Compound  Space group  System  Theory  Remark  Result  measured
Ru2Ni  P-3m1, no. 164  +2.4% biaxial strain in (0001), no Poisson relaxation  TM  -  density of states within about 0.2 eV of the Fermi energy 1.486 states/eV per atom; avg. Fermi velocity vF 3.419 10⁵ m/s; energy relative to the unstrained structure 29.27 meV per atom; mean in-plane normal stress in the tension-positive convention 15.23 GPa  -
TaN  P-62m  -  HSE06 hybrid DFT  -  density of states within about 0.2 eV of the Fermi energy 0.067 states/eV per atom  -
Ta3Cr  P4/mmm  -  DFT-LDA  -  density of states within about 0.2 eV of the Fermi energy 1.228 states/eV per atom; avg. Fermi velocity vF 4.818 10⁵ m/s  -
MgAg6Al  P-6m2, no. 187  -  r2SCAN meta-GGA  -  density of states within about 0.2 eV of the Fermi energy 0.321 states/eV per atom  -
Sb4AlNAs4  I-4, no. 82  uniaxial strain ε = -0.5% along [110]  r2SCAN meta-GGA  -  density of states within about 0.2 eV of the Fermi energy 0.073 states/eV per atom; energy relative to the unstrained structure 0.078 meV per atom; uniaxial stress (+ tensile, − compressive) -0.192 GPa  -
Ag2Te2Se  C2/m, no. 12  -  DFT (PBEsol)  -  density of states within about 0.2 eV of the Fermi energy 0.548 states/eV per atom  -
RuRhPtAl3  Amm2  +1.5% biaxial strain in the (001) plane  AM05  -  density of states within about 0.2 eV of the Fermi energy 0.234 states/eV per atom  -
SnCd3STe3  Pm, no. 6  constrained to the SnGe3STe3 lattice  N12  -  density of states within about 0.2 eV of the Fermi energy 0.194 states/eV per atom  -
LaRu2As2  I4/mmm, no. 139  -  rMS-RPBEl  -  density of states within about 0.2 eV of the Fermi energy 0.464 states/eV per atom  -
Y4CS3  I4/mmm  -  N12  -  density of states within about 0.2 eV of the Fermi energy 0.294 states/eV per atom  -
Pt5GaP  P4/mmm, no. 123  uniaxial strain ε = -4.5% along [110]  HSEsol  -  density of states within about 0.2 eV of the Fermi energy 0.133 states/eV per atom; energy relative to the unstrained structure 41.43 meV per atom; uniaxial stress (+ tensile, − compressive) -21.71 GPa  -
LaCo2B2  Fddd, no. 70  constrained to the YCo2B2 lattice  r2SCAN meta-GGA  doubtful: the average over energy may be far from the value at the Fermi level itself, and can even change the other way  density of states within about 0.2 eV of the Fermi energy 0.404 states/eV per atom  -
CaNiAlSi2  I-4m2  on the lattice of CaPdAlSi2  HSE06 hybrid DFT  -  density of states within about 0.2 eV of the Fermi energy 0.201 states/eV per atom  -
La2Pd2SiAs  P-6m2, no. 187  -  HSE06 hybrid DFT  -  density of states within about 0.2 eV of the Fermi energy 0.331 states/eV per atom  -
LiCu6Ge  P-6m2  -  DFT (PBEsol)  -  density of states within about 0.2 eV of the Fermi energy 0.282 states/eV per atom  -
ZrCoZn  Cmcm  -  HSE06 hybrid DFT  -  density of states within about 0.2 eV of the Fermi energy 0.413 states/eV per atom; Voigt–Reuss–Hill shear modulus 66.66 GPa; VRH Young's modulus 174.0 GPa; Poisson's ratio (Hill) 0.305; speed of sound (longitudinal, polycrystalline) 5.498 km s⁻¹; transverse acoustic velocity vT in polycrystalline form 2.912 km s⁻¹  -
CaZnGe  P63/mmc, no. 194  constrained to the CaZnSi lattice  optB88-vdW  -  density of states within about 0.2 eV of the Fermi energy 0.247 states/eV per atom  -
ordered TlOCl0.5I0.5  Pmm2, no. 25  +1.2% isotropic strain within the (001) plane  rVV10  -  density of states within about 0.2 eV of the Fermi energy 0.196 states/eV per atom; energy relative to the unstrained structure 2.040 meV per atom; mean in-plane normal stress in the tension-positive convention 1.106 GPa  -
Ti3Mo3Ge2Si  P-62m, no. 189  uniaxial ε_[0001] = +2%, ε⊥ = 0  mBEEF  -  density of states within about 0.2 eV of the Fermi energy 0.821 states/eV per atom; energy relative to the unstrained structure 4.273 meV per atom; uniaxial stress (+ tensile, − compressive) 4.723 GPa  -
Ga2B2N2SbAs  Cm  -  vdW-DF-cx  -  density of states within about 0.2 eV of the Fermi energy 0.085 states/eV per atom  -
CaMg2Al2  I4/mmm, no. 139  -  HSE06 hybrid DFT  -  density of states within about 0.2 eV of the Fermi energy 0.372 states/eV per atom  -
Y2GaC  R-3m, no. 166  -  r2SCAN+SOC  -  density of states within about 0.2 eV of the Fermi energy 0.743 states/eV per atom; avg. Fermi velocity vF 3.225 10⁵ m/s  -
L21 Co2FeSi  -  uniaxial strain ε = -3.6% along [001]  HSE06 hybrid DFT  -  density of states within about 0.2 eV of the Fermi energy 0.114 states/eV per atom; spin polarization around the Fermi energy 100 %; largest single-site spin moment (m_max) 3.302 μB; energy relative to the unstrained structure 12.13 meV per atom; uniaxial stress (+ tensile, − compressive) -9.234 GPa  unstrained Co2FeSi (L2_1 full Heusler, Fm-3m): ordered moment = 2.6 μB (for Fe, 300 K, XMCD at L2)
WPtHg  P4/nmm  on the lattice of WPtAg  r2SCAN meta-GGA  -  density of states within about 0.2 eV of the Fermi energy 0.465 states/eV per atom  -
Hf2S  P63/mmc  -2.4% biaxial strain in the (10-10) plane  DFT (PBEsol)  -  density of states within about 0.2 eV of the Fermi energy 0.374 states/eV per atom; energy relative to the unstrained structure 17.66 meV per atom; mean in-plane normal stress in the tension-positive convention -6.365 GPa  -
Pd7Zn  Fm-3m, no. 225  -  r2SCAN meta-GGA  -  density of states within about 0.2 eV of the Fermi energy 1.351 states/eV per atom  -
CaAg2Ga3  P6/mmm, no. 191  -  HSE06 hybrid DFT  doubtful: the k-mesh, or the interpolation on it, may be too coarse  density of states within about 0.2 eV of the Fermi energy 0.289 states/eV per atom  -
ZrAgGa2  P4/mmm, no. 123  pressurized to 4.5 GPa  r2SCAN+SOC  -  density of states within about 0.2 eV of the Fermi energy 0.322 states/eV per atom; avg. Fermi velocity vF 6.873 10⁵ m/s  -
CaYIr2Ga  Imm2, no. 44  [001], [100] shear strain component = +4.5%  r2SCAN meta-GGA  -  density of states within about 0.2 eV of the Fermi energy 0.524 states/eV per atom; energy relative to the unstrained structure 5.961 meV per atom; shear stress 2.086 GPa  -
MgPtCuIn  F-43m, no. 216  -  DFT-LDA  -  density of states within about 0.2 eV of the Fermi energy 0.286 states/eV per atom; avg. Fermi velocity vF 11.45 10⁵ m/s  -
NbNi2Al  P4/mmm, no. 123  constrained to the NbPd2Al lattice  r2SCAN meta-GGA  -  density of states within about 0.2 eV of the Fermi energy 0.838 states/eV per atom; avg. Fermi velocity vF 3.640 10⁵ m/s; Drude ħω_p (rms average over x, y and z) 5.341 eV; in-plane Drude plasma frequency 5.731 eV; c-axis Drude plasma frequency 4.461 eV; ⟨ρλ⟩ (orientational average) 8.272 10⁻¹⁶ Ω m²  -
V3IrGeSi3  R3  -  HSE06 hybrid DFT  -  density of states within about 0.2 eV of the Fermi energy 0.223 states/eV per atom  -